Calculated properties

[OFR2] CaMgNiGa2 (space group P4/mmm): mean atomic volume = 19.4 Å3/atom
[DFT (PBEsol)] Ti3HfCN3 (space group P4/mmm), +1.5% uniaxial strain along [110]: mean atomic volume = 10.2 Å3/atom
[r2SCAN meta-GGA] FeSn8 (space group P-62m): mean atomic volume = 25.1 Å3/atom
[PET-OMat-S (machine-learned potential)] BaScCuTe2Se (space group Cmc21): mean atomic volume = 28.5 Å3/atom
[DFT (PBEsol)] Cu₆InSn₂ (space group C2/m): mean atomic volume = 16.0 Å3/atom
[MACE-MPA-0 (machine-learned potential)] CsHgAs₃O₆ (space group R3): mean atomic volume = 21.5 Å3/atom
[DFT (PBEsol)] Sr₂CoPt₃Si₄ (space group P-4m2): mean atomic volume = 17.5 Å3/atom
[r2SCAN meta-GGA] Bi₂YInO₆ (space group Pc), +1.2% biaxial strain parallel to (001): mean atomic volume = 14.9 Å3/atom
[r2SCAN meta-GGA] AlInB8P6Sb4 (space group Pm), +1% uniaxial strain along [010]: mean atomic volume = 16.5 Å3/atom
[r2SCAN meta-GGA] Ba₂OPo (space group P4/nmm): mean atomic volume = 33.3 Å3/atom
[r2SCAN meta-GGA] V₄Mo₃Ru₂ (space group P-3m1): mean atomic volume = 14.1 Å3/atom
[HSE06 hybrid DFT] RbAuF₆ (space group R-3m): mean atomic volume = 17.4 Å3/atom
[r2SCAN meta-GGA] AuNi₈CuSn₂ (space group P3m1): mean atomic volume = 12.6 Å3/atom
[r2SCAN meta-GGA] Sr₂Pt₃AuPb₄ (space group P-4m2): mean atomic volume = 25.8 Å3/atom
[DFT (PBEsol)] La3ScSb5 (space group P63/mcm): mean atomic volume = 27.4 Å3/atom
[DFT (PBEsol)] Pt₂CoPdNi₄Si₄ (space group Amm2), +1% biaxial strain parallel to (001): mean atomic volume = 12.2 Å3/atom
[AM05] MgCuSTe (space group P4/mmm), at p = 1.5 GPa: mean atomic volume = 19.3 Å3/atom
[SevenNet-l3i5 (machine-learned potential)] ordered Hf₀.₅Ti₀.₅Pt₅ (space group C2/m): mean atomic volume = 15.8 Å3/atom
[DFT-LDA] Sr₂ZrAu₃Sb₄ (space group P-4m2): mean atomic volume = 25.2 Å3/atom
[r2SCAN meta-GGA] CmPd₃ (space group Pm-3m): mean atomic volume = 17.7 Å3/atom
[PET-OMAD-S (machine-learned potential)] ordered Sn₀.₅Ge₀.₅Se₀.₁₂₅S₀.₁₂₅Te₀.₇₅ (space group Pm), -1% biaxial strain parallel to (001): mean atomic volume = 26.9 Å3/atom
[r2SCAN meta-GGA] CdHg4Te5 (space group I-4): mean atomic volume = 35.5 Å3/atom
[EAM (force field)] Ti₃Cu₄ (space group I4/mmm): mean atomic volume = 14.4 Å3/atom [measured: volume 13.86 Å³/atom (diffraction)]
[r2SCAN meta-GGA] FrNa₂LiCu₂P₂ (space group C2/m), at p = 4 GPa: mean atomic volume = 20.6 Å3/atom